First-principles data

| Crystal | Space group | System | Theory | Remark | Result | lab value |
|---|---|---|---|---|---|---|
| Ta4AuC2As | P-6m2 | (11-20) surface, 8.1 Å film | r²SCAN | - | mean distance to the nearest neighbour 2.270 Å; distance between the film's outermost nuclei 7.372 Å; shortest distance between two atoms 2.076 Å | - |
| PuS | Fm-3m | - | GGA-PBEsol | - | lattice constant a 5.507 Å | a = 5.541 Å (diffraction) |
| WNi7 | P-6m2 | Fe_Ni (site 2 of 3), 1 out of 21 | GGA-PBEsol | - | substitution energy 0.18 eV | - |
| B3 BeS | - | Rh_Be, 1 out of 27 | SCAN+rVV10 | - | net spin moment of the cell 3 μB; largest spin moment on one atom 1.669 μB | - |
| Hf3ZrBi2As2 | P3m1 | (11-20) surface, 3.9 Å film | WC | - | density of states within about 0.2 eV of the Fermi level 0.634 states/eV per atom | - |
| LaAg2Sn2 | I4/mmm | (100) surface, d_slab = 4.5 Å | r²SCAN | doubtful | density of states within about 0.2 eV of the Fermi level 0.334 states/eV per atom | - |
| Ag3In4Sn | P3m1 | neutral Sn_Ag (site 1 of 3), 32-atom simulation cell | BLYP | - | density of states within about 0.4 eV of the Fermi level 0.399 states/eV per atom | - |
| LiMgBN2 | I-4m2 | (100) surface, d_slab = 15.1 Å | HSE | - | calculated smallest direct gap 3.673 eV | - |
| Sn2Si3 | I-4m2 | Ge substituting for Sn (site 2 of 3), 1 in 12 | MACE-MPA-0 (machine-learned potential) | - | substitution energy -0.24 eV | - |
| CuCo3Al2 | P4/mmm | - | GGA-PBEsol | - | lattice constant a 2.824 Å; lattice constant c 8.357 Å; density 7.335 g/cm³; mean distance to the nearest neighbour 2.429 Å; mean distance from Cu to its 8 nearest neighbours 2.424 Å | - |
| Ga4Al2P3As3 | Pm | neutral P interstitial, 24-atom cell, from the pure elements | r²SCAN | - | formation energy 3.39 eV | - |
| Mn4Co8Zn3In | Pm-3m | - | r²SCAN | doubtful | shear modulus (Hill average) 68.35 GPa; Young's modulus (Hill average) 174.1 GPa; highest zone-centre vibration of the computed cell 281.1 cm⁻¹; orbital moment of the most magnetic element 0.008 μB; energy of mixing from MnCo2Zn and MnCo2In in the Fm-3m structure 7.603 meV/atom; Poisson's ratio (Hill average) 0.274 | - |